1. tetragonal barium chromium arsenide (BaCr2As2) (I4/mmm, tetragonal): DFT-PBE (remark: not the ground state) density 5.904 g/cm³, mean distance to the nearest neighbour 2.659 Å, lattice constant a 4.114 Å, lattice constant c 13.00 Å, mean distance from the Cr site to its 4 nearest neighbours 2.453 Å [experiment: a = 3.963, c = 13.6 Å (tetragonal ThCr2Si2 type, literature experimental lattice parameter)]
2. orthorhombic hafnium silicide (HfSi) (Cmmm, orthorhombic): DFT-PBEsol density 10.12 g/cm³, mean distance to the nearest neighbour 2.717 Å, lattice constant a 3.859 Å, lattice constant b 4.590 Å, lattice constant c 3.826 Å, mean distance from the Hf site to its 12 nearest neighbours 2.901 Å [experiment: HfSi (FeB type, Pnma): density = 10.27 g/cm³]
3. monoclinic Pt2GeSi (P21, monoclinic): DFT-PBE density 12.08 g/cm³, mean distance to the nearest neighbour 2.460 Å, lattice constant a 4.900 Å, lattice constant b 4.649 Å, lattice constant c 6.012 Å, β of the conventional cell 99.80 °
4. rhombohedral InGaNAs (R3m, rhombohedral): DFT-PBEsol density 6.038 g/cm³, mean distance to the nearest neighbour 2.241 Å, lattice constant a 3.641 Å, lattice constant c 19.65 Å, mean distance from the N site to its 4 nearest neighbours 2.154 Å
5. cubic Pb3NBi (Pm-3m, cubic): DFT-r2SCAN density 10.63 g/cm³, mean distance to the nearest neighbour 2.756 Å, lattice constant a 5.091 Å, mean distance from the Pb site to its 2 nearest neighbours 2.545 Å
6. AgZn (R-3m): DFT-PBEsol density 9.355 g/cm³, mean distance to the nearest neighbour 2.746 Å, lattice constant a 2.838 Å, lattice constant c 13.22 Å, shortest distance from Ag to another atom 2.746 Å
7. tetragonal intermetallic Pt2Cu3 (I4/mmm, tetragonal): DFT-PBE density 14.38 g/cm³, mean distance to the nearest neighbour 2.568 Å, lattice constant a 2.760 Å, mean distance from the Cu site to its 12 nearest neighbours 2.626 Å
8. tetragonal scandium aluminum nitride (ScAlN2) (I41/amd, tetragonal), at 9 GPa: DFT-PBE density 4.249 g/cm³, mean distance to the nearest neighbour 2.026 Å, shortest distance from Al to another atom 1.978 Å
9. tetragonal sodium potassium nickel fluoride (NaKNiF4) (I4mm, tetragonal): DFT-PBEsol density 3.375 g/cm³, mean distance to the nearest neighbour 2.105 Å, lattice constant a 3.961 Å, lattice constant c 12.34 Å, mean distance from the Ni site to its 6 nearest neighbours 1.985 Å
10. high quartz (SiO2): DFT-PBEsol density 2.372 g/cm³, mean distance to the nearest neighbour 1.625 Å, lattice constant a 5.107 Å, lattice constant c 5.588 Å, shortest distance from Si to another atom 1.625 Å [experiment: density = 2.53 g/cm³ (β-quartz), a = 5.01, c = 5.47 Å (high quartz (hexagonal), high-temperature form)]
11. InGaN2 (R-3m): DFT-PBEsol density 8.050 g/cm³, mean distance to the nearest neighbour 2.188 Å, lattice constant a 3.136 Å, lattice constant c 15.44 Å, mean distance from the Ga site to its 6 nearest neighbours 2.152 Å
12. orthorhombic intermetallic Pt2InBi (Pmn21, orthorhombic): DFT-PBEsol density 14.87 g/cm³, mean distance to the nearest neighbour 2.757 Å, lattice constant a 4.224 Å, lattice constant b 6.707 Å, lattice constant c 5.626 Å, mean distance from the Bi site to its 6 nearest neighbours 2.931 Å
13. monoclinic tantalum platinum selenide (TaPtSe4) (P2/m, monoclinic): PBE+D3(BJ) density 8.814 g/cm³, mean distance to the nearest neighbour 2.556 Å, lattice constant a 5.747 Å, lattice constant b 3.628 Å, lattice constant c 6.252 Å, β of the conventional cell 90.50 °
14. trigonal GeSn3O8 (P312, trigonal): DFT-r2SCAN density 3.473 g/cm³, mean distance to the nearest neighbour 1.845 Å, lattice constant a 5.531 Å, lattice constant c 20.10 Å, mean distance from the Sn site to its 4 nearest neighbours 1.933 Å
15. PtCoPd (P3m1): DFT-PBE density 14.05 g/cm³, mean distance to the nearest neighbour 2.620 Å, lattice constant a 2.730 Å, lattice constant c 6.596 Å, mean distance from the Pt site to its 12 nearest neighbours 2.741 Å
16. tetragonal intermetallic GaBi (P4/mmm, tetragonal): DFT-PBE density 8.660 g/cm³, mean distance to the nearest neighbour 3.335 Å, lattice constant a 3.400 Å, lattice constant c 4.622 Å, mean distance from the Bi site to its 12 nearest neighbours 3.357 Å
17. LaAlGa2O6 (R3): DFT-PBEsol density 6.167 g/cm³, mean distance to the nearest neighbour 1.976 Å, lattice constant a 5.215 Å, lattice constant c 13.76 Å, mean distance from the La site to its 6 nearest neighbours 2.486 Å
18. tetragonal intermetallic ZrAu2 (I4/mmm, tetragonal): DFT-PBEsol density 14.72 g/cm³, mean distance to the nearest neighbour 2.883 Å, lattice constant a 3.541 Å, lattice constant c 8.733 Å, mean distance from the Zr site to its 10 nearest neighbours 2.903 Å [experiment: a = 3.53 Å (MoSi2 type)]
19. hexagonal aluminum niobium carbide (AlNbC2) (P63mc, hexagonal): DFT-PBE density 4.467 g/cm³, mean distance to the nearest neighbour 2.013 Å, lattice constant a 3.405 Å, lattice constant c 10.66 Å
20. HfTa3N4 (P4/mmm): DFT-PBE density 14.67 g/cm³, mean distance to the nearest neighbour 2.204 Å, lattice constant a 3.148 Å, lattice constant c 8.879 Å, mean distance from the Ta site to its 6 nearest neighbours 2.223 Å
21. vacancy-ordered double perovskite Cs2SnCl6, +1.6% uniaxial strain along [001]: DFT-PBEsol density 3.559 g/cm³, mean distance to the nearest neighbour 2.716 Å, shortest distance from Cl to its first shell of neighbours 2.449 Å, longest distance from Cl to its first shell of neighbours 2.456 Å, mean transverse strain -0.472 %
22. hexagonal silver scandium aluminum oxide (Ag2ScAlO4) (P-6m2, hexagonal): DFT-PBE density 5.715 g/cm³, mean distance to the nearest neighbour 2.058 Å, lattice constant a 3.075 Å, lattice constant c 24.96 Å, mean distance from the Sc site to its 6 nearest neighbours 2.084 Å
23. hexagonal titanium sulfide (TiS2) (P63mc, hexagonal): PBE+D3(BJ) density 3.357 g/cm³, mean distance to the nearest neighbour 2.408 Å, lattice constant a 3.359 Å, lattice constant c 11.34 Å, mean distance from the Ti site to its 6 nearest neighbours 2.409 Å [experiment: TiS2 (P-3m1): density = 3.22 g/cm³ (293 K)]
24. rhombohedral magnesium zinc selenide (Mg2Zn3Se5) (R3m, rhombohedral): DFT-PBEsol density 4.461 g/cm³, mean distance to the nearest neighbour 2.470 Å, lattice constant a 4.056 Å, lattice constant c 50.14 Å, mean distance from the Se site to its 4 nearest neighbours 2.492 Å
25. rhombohedral scandium titanium oxide (ScTiO3) (R3m, rhombohedral): DFT-r2SCAN density 3.908 g/cm³, mean distance to the nearest neighbour 1.958 Å, lattice constant a 5.370 Å, lattice constant c 7.187 Å, mean distance from the Sc site to its 3 nearest neighbours 2.095 Å
26. cubic SrF2, +0.5% biaxial strain in the (001) plane: DFT-PBE density 4.145 g/cm³, mean distance to the nearest neighbour 2.538 Å, shortest distance from F to its first shell of neighbours 2.538 Å, longest distance from F to its first shell of neighbours 2.538 Å, strain normal to the (001) plane -0.334 % [experiment: unstrained SrF2 (fluorite, Fm-3m): density = 4.24 g/cm³]
27. Zn3Cu2O4Cl2 (I4/mmm): r²SCAN+D3(BJ) density 5.828 g/cm³, mean distance to the nearest neighbour 2.117 Å, lattice constant a 3.806 Å, lattice constant c 18.02 Å, mean distance from the Zn site to its first shell of neighbours 2.348 Å
28. hexagonal lithium zinc manganese oxide (Li2ZnMnO4) (P-6m2, hexagonal): DFT-PBE density 3.950 g/cm³, mean distance to the nearest neighbour 1.913 Å, lattice constant a 3.414 Å, lattice constant c 8.255 Å, mean distance from the Mn site to its 5 nearest neighbours 1.903 Å
29. tetragonal indium scandium nitride (InScN2) (P4/mmm, tetragonal): DFT-PBEsol density 6.537 g/cm³, mean distance to the nearest neighbour 2.276 Å, lattice constant a 3.219 Å, lattice constant c 4.604 Å, mean distance from the In site to its 6 nearest neighbours 2.285 Å
30. tetragonal tungsten cobalt arsenide (WCoAs) (P4/nmm, tetragonal): DFT (LDA) density 13.48 g/cm³, mean distance to the nearest neighbour 2.342 Å, lattice constant a 3.596 Å, lattice constant c 6.053 Å, mean distance from the W site to its 9 nearest neighbours 2.712 Å
31. hexagonal lead germanide (PbGe) (P63mc, hexagonal), at 4.5 GPa: DFT-PBE density 7.752 g/cm³, mean distance to the nearest neighbour 2.687 Å, shortest distance from Pb to another atom 2.687 Å
32. trigonal vanadium telluride (V2Te3) (P-31c, trigonal): DFT-PBEsol density 7.012 g/cm³, mean distance to the nearest neighbour 2.698 Å, lattice constant a 6.674 Å, lattice constant c 11.90 Å, mean distance from the V site to its first shell of neighbours 2.737 Å